Q: What does r2SCAN+rVV10 give for 1T-VTe$_2$ in No. 164 (+1% uniaxial strain along [0001])?
A: The magnetic moment is 0.44 μB per atom.

Task: estimate the r²SCAN result for L10 NiFe.
Answer: magnetic moment 1.71 μB per atom
As measured, Fe0.5Ni0.5 (alloy, Fm-3m) has a saturation moment per atom of 1.69 μB (experimental value quoted from Swartzendruber et al.).

Task: estimate the vdW-DF-C09 result for LiMnC2O6 in R-3.
Answer: magnetic moment 0.40 μB per atom

Q: What does GGA-PBEsol give for HgMnF$_2$ in No. 12 (+3% biaxial strain in the (001) plane)?
A: The magnetic moment is 0.00 μB per atom.

Task: estimate the HISS result for ordered MnP$_{0.25}$Sb$_{0.625}$As$_{0.125}$ in No. 8.
Answer: magnetic moment 1.72 μB per atom

Q: What does r²SCAN give for InRh$_2$Pu$_2$ in No. 127 (+2.4% uniaxial strain along [100], other dimensions held)?
A: The magnetic moment is 1.97 μB per atom.

Task: estimate the GGA-PBEsol result for Al1 Er1 O8 P2 in I-4m2 (at the lattice parameters of ErScP2O8).
Answer: magnetic moment 0.25 μB per atom

Task: estimate the LDA result for Ir$_3$FeHf$_2$ in No. 65.
Answer: magnetic moment 0.30 μB per atom

Task: estimate the LAK result for Heusler TiCo2Al in Fm-3m (remark: doubtful).
Answer: magnetic moment 0.25 μB per atom
Experiment gives it a saturation moment per atom of 0.185 μB.

Q: What does HSE give for PbFeBa$_2$O$_6$ in No. 225 (at 6 GPa) (remark: not the ground state)?
A: The magnetic moment is 0.40 μB per atom.

Q: What does r2SCAN+SOC give for CuNpSbO in No. 129 (+5.4% shear strain between [110] and [001])?
A: The magnetic moment is 0.79 μB per atom.

Q: What does PBEsol+SOC give for UGa in P-6m2 (remark: doubtful)?
A: The magnetic moment is 0.02 μB per atom.

Task: estimate the LDA result for rock-salt CoO (+0.8% biaxial strain in the (110) plane) (remark: not the ground state).
Answer: magnetic moment 1.18 μB per atom

Q: What does GGA-PBEsol give for Co$_4$Ir$_2$MoTa in No. 65?
A: The magnetic moment is 0.08 μB per atom.

Q: What does r²SCAN give for Ti$_2$PdFe in No. 123 (remark: doubtful: the run may have ended in a false, metastable or unconverged electronic or spin state)?
A: The magnetic moment is 0.01 μB per atom.

Q: What does HSE give for MnNiSb$_2$O$_8$ in No. 65?
A: The magnetic moment is 0.42 μB per atom.